formula; symmetry; system; theory; remark; result; experimental value
monoclinic InGaAl2N3As; Cm; -; DFT-LDA; -; volume 13.9 Å³ per atom; -
cubic MgAgIn; F-43m; -; HSE06 hybrid DFT; -; "density of states within about 0.2 eV of the Fermi level 0.338 states/eV per atom; mean Fermi velocity 13.29 10⁵ m/s"; -
orthorhombic Sc3Pt2Al; Immm; (001) in-plane biaxial strain of -2%; r²SCAN+SOC; -; calculated band gap 0.00 eV; -
orthorhombic La4Se3SF4; Fmm2; -; r2SCAN meta-GGA; -; mean electron mass 0.41 electron masses; -
tetragonal V5Mo2; I4/mmm; -; PET-OMAD-S (machine-learned potential); without LO-TO splitting; top optical phonon 284 cm⁻¹; -
monoclinic Be4SO3; Cm; -; r2SCAN meta-GGA; -; mean electron mass 0.53 electron masses; -
tetragonal carborundum (SiC); P42/mnm; -1% [100] uniaxial strain; DFT (PBEsol); -; "lowest optical phonon at the zone centre (negative if imaginary) 138.6 cm⁻¹; mean lattice thermal conductivity at 300 K 402.6 W/(m K); lattice thermal conductivity across the c axis at 300 K 343.2 W/(m K); lattice thermal conductivity along the c axis at 300 K 521.5 W/(m K); mean lattice thermal conductivity at 300 K with a single isotope of each element 440.4 W/(m K)"; "unstrained SiC (4H, P63mc): thermal conductivity = 345 W/(m K) (single crystal, along c, 300 K, semi-insulating); unstrained SiC (phase not stated): thermal conductivity = 4.9 W/(cm K) (substrate); unstrained SiC (α, P63mc): thermal conductivity = 490 W/(m K) (in the basal plane)"
orthorhombic Ag4Al; Immm; -; HSE06 hybrid DFT; -; density of states within about 0.2 eV of the Fermi level 0.204 states/eV per atom; -
VRu3B; Pm-3m; -; SevenNet-0 (machine-learned potential); -; lowest optical phonon at the zone centre (negative if imaginary) 73.16 cm⁻¹; -
ZrMnCoGe; F-43m; -3% biaxial strain in the (001) plane; B3LYP+SOC; -; calculated band gap 1.25 eV; -
Ga3Al2As3P2; Cm; +0.75% shear strain between [001] and [010]; MACE-MPA-0 (machine-learned potential); without LO-TO splitting; top optical phonon 410 cm⁻¹; -
chalcopyrite copper indium selenide; I-42d; -; DFT (PBEsol); -; "elastic constant C44 31.97 GPa; Poisson's ratio (Hill average) 0.341; longitudinal speed of sound in a polycrystal 4.009 km/s; transverse speed of sound in a polycrystal 1.971 km/s; elastic Debye temperature 228.1 K"; Poisson's ratio = 0.35 (polycrystal, 295 K, from pulse-echo speeds of sound), longitudinal speed of sound = 3.77 km/s (diamond-like, literature experiment), transverse speed of sound = 2.1 km/s (diamond-like, literature experiment), Debye temperature = 221.9 K (chalcopyrite)
trigonal Pd2Ga2Ge; P-3m1; -; r²SCAN+D3(BJ)-ATM; -; energy of formation -0.39 eV per atom; -
monoclinic Rb2NaInBr4; P2/m; -; DFT (PBEsol); -; static permittivity 9.5; -
tetragonal W2IrPt; P4/mmm; -; PET-OMat-S (machine-learned potential); -; bulk modulus 299 GPa; -
orthorhombic MgLiVO4; Cmcm; under 5 GPa pressure; r2SCAN meta-GGA; -; volume 10.2 Å³ per atom; MgLiVO4 (Cmcm) at ambient pressure: volume = 10.80 Å³/atom (293 K, diffraction)
cubic ceric oxide; -; (111) in-plane biaxial strain of +1.5%; HSE06 hybrid DFT; -; calculated band gap 3.56 eV; unstrained CeO2 (cubic, Fm-3m): band gap = 3.2 eV
orthorhombic K2GeClBr3; Immm; -; r2SCAN meta-GGA; -; mean electron mass 0.17 electron masses; -
orthorhombic TaV5; Cmmm; -; HSE06 hybrid DFT; -; calculated band gap 0.00 eV; -
Cu2HgPbS2Se2; Fmm2; -; r2SCAN meta-GGA; "metallic, and in good metals electrons carry most of the heat; the lattice part leaves out scattering by electrons, so may be too high"; "lowest optical phonon at the zone centre (negative if imaginary) 39.83 cm⁻¹; mean lattice thermal conductivity at 300 K 1.643 W/(m K); mean lattice thermal conductivity at 300 K with a single isotope of each element 1.649 W/(m K)"; -
orthorhombic HfSnO4; Cmmm; -; PET-MAD-S 1.6+D3(BJ) (machine-learned potential); without LO-TO splitting; top optical phonon 786 cm⁻¹; -
hexagonal CuInBi; P63mc; -; DFT (PBEsol); -; bulk modulus 63 GPa; -
tetragonal LaCu5F8; I-4m2; -; r²SCANh+SOC; -; volume 14.3 Å³ per atom; -
cubic ordered NiSn1.25Ge0.75; P-43m; +2.4% [001] uniaxial strain; DFT (PBEsol); without LO-TO splitting; top optical phonon 217 cm⁻¹; -
Cu2ScInS3Te; P1; -; r2SCAN meta-GGA; -; mean distance from Sc to its 4 nearest neighbours 2.564 Å; -
cubic BaSrAgBi; F-43m; -; r2SCAN meta-GGA; -; lowest optical phonon at the zone centre (negative if imaginary) 52.36 cm⁻¹; -
orthorhombic ordered Si0.5Ge0.5; Pnnm; -; PET-OMAD-S (machine-learned potential); -; bulk modulus 76 GPa; -
trigonal PdNi2InSb; P3m1; -; HSE12; -; lowest optical phonon at the zone centre (negative if imaginary) 91.36 cm⁻¹; -
Mg4RhNi; I422; -; PBEsol+SOC; doubtful; density of states within about 0.2 eV of the Fermi level 0.463 states/eV per atom; -
BaSrMnWO6; F-43m; -; PBEsol+U; doubtful: it includes the strain energy of another functional's geometry; energy of mixing from Ba2MnWO6 and Sr2MnWO6 in the Fm-3m structure 4.747 meV/atom; -
tetragonal Zr2MoCu; P4/mmm; -; DFT-LDA; -; energy of formation -0.13 eV per atom; -
rhombohedral ordered Hg0.2Cd0.8S0.2Te0.8; R3m; -; HSEsol; -; mean electron mass 0.08 electron masses; -